spinel NiMn2O4: calculated and measured properties

Volume: calculated: DFT-r2SCAN 10.42 Å³/atom | experiment: 10.77 Å³/atom (diffraction)
Net moment: calculated: DFT-r2SCAN 0.857 μB/atom | experiment: 0.25 μB (saturation moment per atom, spinel); 0.0943 μB (saturation moment per atom, cation distribution parameter y = 0.80)